Simulation summary

Compound & Space group & Case & Method & Remark & Result & measured \\
\hline
As2S3 & P21/c & - & HSE & - & theoretical band gap E$_{g}$ 2.37 eV & band gap = 2.7 eV (monoclinic alpha (orpiment), optical absorption) \\
GaAlSb$_{2}$ & P3m1, no. 156 & neutral He at an interstitial site ($\mathrm{He_{i}}$), 36-site supercell, all Δμ = 0 relative to the elemental phases & PET-MAD-S 1.6 (machine-learned potential) & - & defect formation energy 0.45 eV & - \\
MgZn3S3Se & Pm & - & r²SCAN & doubtful & hole effective mass m$_{h}$* harmonically averaged over directions 0.443 m0 & - \\
SnGeN$_{2}$ & Ima2, no. 46 & - & DFT-LDA & - & theoretical smallest valence-to-conduction band gap at the same k-point 1.636 eV & - \\
WTiTeSe$_{3}$ & - & 2D sheet & WC & - & theoretical band gap E$_{g}$ 0.00 eV & - \\
HfWN$_{2}$ & P-6m2, no. 187 & - & GGA-PBE & - & Debye temperature from elastic wave velocities 540.5 K & - \\
Mo$_{3}$S$_{4}$Se$_{2}$ & Cm, no. 8 & - & r²SCAN & - & theoretical smallest valence-to-conduction band gap at the same k-point 1.234 eV & - \\
monoclinic gallium sesquioxide & - & - & PBE+D3 & doubtful: it includes the strain energy of another functional's geometry & enthalpy of formation -1.89 eV atom⁻¹ & formation enthalpy = -1083.5 kJ/mol, or -2.2459 eV/atom (298 K) \\
chalcopyrite BeSnAs2 & I-42d & (110) surface, 15.8 Å film & PBEsol+D3(BJ) & doubtful: it includes the strain energy of another functional's geometry & surface energy per unit area 1.14 J/m² & - \\
Cd$_{4}$S$_{3}$Se & P3m1, no. 156 & - & GGA-PBE & - & theoretical maximum gap around the Fermi energy 0.735 eV; theoretical highest occupied to lowest unoccupied eigenvalue gap 0.735 eV & - \\
Al$_{2}$SeS & P6$_{3}$mc, no. 186 & 2D sheet, 3-layer slab & HSE & - & theoretical band gap E$_{g}$ 2.25 eV & - \\
Sr2H2ClBr & P4mm & Se substituting for Cl, 1 in 4 & GGA-PBEsol & - & total spin moment per cell 0.926 Bohr magnetons; maximum site-projected spin moment 0.227 Bohr magnetons & - \\
chromic bromide & - & 2D sheet & PET-OMat-S (machine-learned potential) & - & enthalpy of formation -0.97 eV atom⁻¹ & - \\
HfSiC$_{2}$ & P3m1, no. 156 & (11-20) surface plane, 8.3 Å thick layer & GGA-PBE & - & E$_{vac}$ − E$_{CBM}$ 2.92 eV & - \\
ScIn2AlO6 & R3 & Ge substituting for In (site 1 of 2), 25% Ge & GGA-PBEsol & - & unit cell dimension a 5.241 Å; length of lattice vector c 14.05 Å; ⟨d⟩ from the doped site to its 6 NNs 2.153 Å; atomic volume change ΔΩ/Ω$_{0}$ -1.122 % & - \\
ZrTiN$_{2}$ & R-3m, no. 166 & - & DFT-LDA & - & density of electronic states g(E) within roughly 0.2 eV on either side of the Fermi level 0.399 states/eV per atom & - \\